- NbSeTe, sheet: PET-OMat-S (machine-learned potential) (remark: without LO-TO splitting) maximum zone-center phonon frequency (no LO-TO splitting) 260 cm-1
- Ga7CCl12 (space group #148), P = 8 GPa: GGA-PBE volume per atom 19 Å3/atom
- Ta2O5 (space group #65), (010) plane strained biaxially by -1.5%, remaining dimensions unchanged: GGA-PBEsol directionally averaged hole effective mass (harmonic mean) 1.984 m0, total energy per atom referenced to zero strain 12.21 meV atom⁻¹, direction-averaged in-plane stress σ_ip (positive for tension) -9.786 GPa
- cubic SrF2 (space group Fm-3m), +2.4% biaxial strain in the (110) plane: rSCAN computed minimum direct band gap 7.476 eV
- TaNbP2 (space group Imm2), +3% biaxial strain in the (100) plane, other dimensions held: GGA-PBE computed VBM–CBM gap 0.0 eV
- Mo6SiAs (space group Pm-3): MACE-MPA-0 (machine-learned potential) lowest q = 0 optical phonon frequency ν_opt (minus sign if imaginary) 103.0 cm-1
- NbN (space group #109): HSE06 computed minimum direct band gap 1.203 eV
- ordered Ga0.5In0.5As0.5Sb0.5 (space group #160), [0001] axis strained uniaxially by +4.5%: vdW-DF-cx volume per atom 30 Å3/atom
- Pd3Ge (space group #221): WC average Fermi velocity 2.487 10⁵ m/s
- zinc blende HfC: LDA isotropic shear modulus μ (Hill approximation) 20.22 GPa, Hill-averaged Young's modulus 58.44 GPa, c11 182.2 GPa, c12 176.2 GPa, c44 53.93 GPa; vs measured: HfC (B1 NaCl, Fm-3m): shear modulus 195 GPa (298 K); HfC (Fm-3m): Young's modulus 480 GPa (ceramic)
- rutile (TiO2), under biaxial strain of +0.75% in the (001) plane: LDA computed VBM–CBM gap 1.8 eV; vs measured: unstrained TiO2 (rutile, P42/mnm): band gap 3.0 eV (direct)
- GaAlO3 (space group #8), under biaxial strain of +1% in the (001) plane: GGA-PBE volume per atom 10 Å3/atom
- YSc2Al3N6 (space group #8): optB88-vdW (remark: doubtful: it includes the strain energy of another functional's geometry) formation energy per atom -1.8 eV/atom
- scheelite-type KRuO4, (110) plane strained biaxially by +4.5%, remaining dimensions unchanged: GGA-PBE maximum local spin moment 0.469 μB; vs measured: KRuO4 (I41/a): ordered moment 0.57 μB (for Ru, estimated from a single weak magnetic reflection, at 3.5 K, by neutron diffraction, on a powder)
- HSnPS3, sheet: HSEsol computed minimum direct band gap 2.958 eV
- ordered Hf0.5Zr0.5O2 (space group #59): rev-vdW-DF2 computed VBM–CBM gap 4.2 eV
- HfSe2, sheet: GGA-PBEsol average nearest-neighbour interatomic distance 2.656 angstrom, distance between the outermost atomic planes 3.141 angstrom, length of lattice vector a 3.710 angstrom, mean Hf-site bond distance (CN = 6) 2.656 angstrom
- ordered Cd0.25Mg0.75S0.75Te0.25 (space group #156), (0001) plane strained biaxially by +2%, remaining dimensions unchanged: PET-MAD-S 1.6+D3(BJ) (machine-learned potential) total energy per atom referenced to zero strain 7.326 meV atom⁻¹, direction-averaged in-plane stress σ_ip (positive for tension) 2.243 GPa
- rock salt CsF (space group #225), (001) plane strained biaxially by +3%, remaining dimensions unchanged: MACE-MPA-0 (machine-learned potential) lowest q = 0 optical phonon frequency ν_opt (minus sign if imaginary) 66.76 cm-1
- Nowotny–Juza LiZnP, [001] axis strained uniaxially by -0.5%: GGA-PBEsol (remark: without LO-TO splitting) maximum zone-center phonon frequency (no LO-TO splitting) 384 cm-1; vs measured: unstrained LiZnP (F-43m): highest zone-centre phonon 363 cm⁻¹ (Raman scattering)
- Sn3Sb2Te6 (space group #12), under biaxial strain of +1% in the (010) plane: GGA-PBEsol mean density of states in a window of roughly ±0.4 eV centred on E_F 0.347 states/eV per atom, total energy per atom referenced to zero strain 1.975 meV atom⁻¹, direction-averaged in-plane stress σ_ip (positive for tension) 1.024 GPa
- Zn2SO4 (space group P2/c): GGA-PBE directionally averaged hole effective mass (harmonic mean) 0.675 m0
- NaCl-type SrS, [001] axis strained uniaxially by +2%: r²SCAN volume per atom 28 Å3/atom; vs measured: unstrained SrS (Fm-3m): volume 27.14 Å³/atom (diffraction)
- RuNiCuAl (space group #99): MACE-MPA-0 (machine-learned potential) formation energy per atom -0.1 eV/atom
- RuBi2 (space group Pnnm): rVV10 mean density of states in a window of roughly ±0.2 eV centred on E_F 0.251 states/eV per atom
- Cr3Mn5O12 (space group #148): PBE+U volume per atom 10 Å3/atom
- ScBiMn2O6 (space group R3), +2.4% uniaxial strain along [0001]: PBE0 computed VBM–CBM gap 1.4 eV
- α-BeCl2, under biaxial strain of +1% in the (100) plane: LDA average electron effective mass 0.36 m0
- CsTlCl3 (space group #225): GGA-PBEsol average electron effective mass 0.26 m0
- TaSnSe4 (space group P-3m1), +3% biaxial strain in the (0001) plane, other dimensions held: PBE+D3(BJ) average nearest-neighbour interatomic distance 2.684 angstrom, minimum first-shell coordination distance d_min of Se 2.657 angstrom, longest Se–neighbour distance in the first coordination sphere 2.711 angstrom
- S (space group #152), under biaxial strain of +1.6% in the (11-20) plane: r²SCAN+D4 computed minimum direct band gap 2.267 eV
- Mo2SSe3 (space group P-3m1), P-3m1 order with 5% unlike pairs: r²SCAN+rVV10 formation energy per atom -0.8 eV/atom